Computed values

DD-r2SCANH gives LiO (space group C2/m, monoclinic) (at 1.5 GPa) a calculated Eg (direct) of 7.363 eV. In experiments on LiO (P63/mmc) at ambient pressure, the optical gap is 3.0 eV (powder, 295 K, UV/Vis diffuse reflectance).